G0W0 from r2SCAN, plus r2SCAN's shift by spin-orbit coupling predicts that monoclinic germanium monophosphide (r2SCAN+rVV10 optimized structure) has a theoretical lowest direct bandgap of 1.41 eV. Experiment gives it a band gap of 0.9 eV. HISS predicts that ZnSb2O6 [P42/mnm] (on the r2SCAN structure) has a theoretical lowest direct bandgap of 3.89 eV. When it is measured, the band gap is 3.31 eV (single crystal, 295 K, UV-vis absorption edge). evGW0 gives orthorhombic calcium tantalum oxynitride [Pmc21] (geometry: r2SCAN) a theoretical lowest direct bandgap of 3.12 eV. In the lab, CaTaO2N (Pnma) shows an optical gap of 2.48 eV (powder, 298 K, approximate absorption onset, UV-Vis reflectance). QSGW predicts that tetragonal Zn3P2S8 [P-4n2] (geometry: r2SCAN) has a theoretical lowest direct bandgap of 4.70 eV. Experimentally, it has a band gap of 3.12 eV (optical). BEEF-vdW gives monoclinic copper(II) oxysulfate [C2/m] a theoretical lowest direct bandgap of 0.47 eV. B3LYP predicts that orthorhombic SmBiW2O9 [Pnma] (geometry: r2SCAN) (remark: 4f levels left out) has a theoretical lowest direct bandgap of 4.90 eV. optB86b-vdW gives monoclinic sodium trihydrogen selenite [P21/c] a theoretical lowest direct bandgap of 4.26 eV. Experiment gives NaH3Se2O6 (P21/c) an optical gap of 4.9 eV (single crystal, 298 K, approximate value, optical absorption edge). B3LYP predicts that monoclinic NaBa2Cu3S5 [C2/m] (geometry: r2SCAN) has a theoretical lowest direct bandgap of 2.41 eV. DD-r2SCANH with spin-orbit coupling gives hexagonal lanthanum tribromide (r2SCAN+rVV10 optimized structure) a theoretical lowest direct bandgap of 5.37 eV. As measured, LaBr3 (P63/m) has a band gap of 5.9 eV. DD-RSH-CAM with spin-orbit coupling gives Tl3AsS4 [Pnma] (on the r2SCAN+rVV10 structure) a theoretical lowest direct bandgap of 2.38 eV. As measured, it has a band gap of 1.8 eV. AM05 predicts that monoclinic zinc tungsten oxide has a theoretical lowest direct bandgap of 2.92 eV. HSEsol gives monoclinic K2CuIn3Se6 [C2/c] a theoretical lowest direct bandgap of 1.83 eV. G0W0 from HSE06 gives rock-salt PbSe [Fm-3m] (on the r2SCAN+rVV10 structure) a theoretical lowest direct bandgap of 0.91 eV. As measured, PbSe (Fm-3m) has a smallest direct gap of 0.29 eV (rocksalt, 300 K, direct). r2SCAN0 predicts that monoclinic samarium sesquioxide [C2/m] (remark: 4f levels left out) has a theoretical lowest direct bandgap of 6.50 eV. In experiments on Sm2O3 (B-form, C2/m), the optical gap is 5.04 eV (film, 298 K, UV absorption edge). DFT-HSE06 predicts that rhodochrosite (MnCO3) [R-3c] has a theoretical lowest direct bandgap of 5.67 eV. B3LYP predicts that trigonal iron dibromide [P-3m1] (remark: it relaxed far from the starting structure) has a theoretical lowest direct bandgap of 3.46 eV. HSE06, corrected for spin-orbit coupling predicts that K3Cu3Th2S7 [Cmcm] has a theoretical lowest direct bandgap of 2.42 eV. Measurements on it find an optical gap of 2.49 eV (at an unstated temperature, by optical spectroscopy). DFT-r2SCAN gives monoclinic YCd4O(BO3)3 [Cm] a theoretical lowest direct bandgap of 2.79 eV. G0W0 from r2SCAN, plus r2SCAN's shift by spin-orbit coupling gives empressite (AgTe) (r2SCAN+rVV10 optimized structure) a theoretical lowest direct bandgap of 0.72 eV. Experiment gives it a band gap of 0.73 eV (orthorhombic). r2SCANh gives karrooite (MgTi2O5) [Cmcm] (on the r2SCAN structure) a theoretical lowest direct bandgap of 4.20 eV. Measurements on it find a band gap of 3.6 eV (298 K). HSE06 with spin-orbit coupling gives monoclinic diphosphorus pentaselenide [P21/c] (r2SCAN+rVV10 optimized structure) a theoretical lowest direct bandgap of 1.97 eV. LAK gives Sr2(VO)3(SeO3)5 [Pnma] (on the r2SCAN+U structure) a theoretical lowest direct bandgap of 2.09 eV. DFT-HSE06 gives monoclinic Na2In2GeSe6 [Cc] (r2SCAN+rVV10 optimized structure) a theoretical lowest direct bandgap of 2.39 eV. In experiments on it, the band gap is 2.47 eV (powder, UV-vis-NIR diffuse reflectance). DD-RSH-CAM with spin-orbit coupling predicts that monoclinic Li2In2SiSe6 [Cc] (r2SCAN+rVV10 optimized structure) has a theoretical lowest direct bandgap of 2.95 eV. In the lab, it shows an optical gap of 2.54 eV (at an unstated temperature).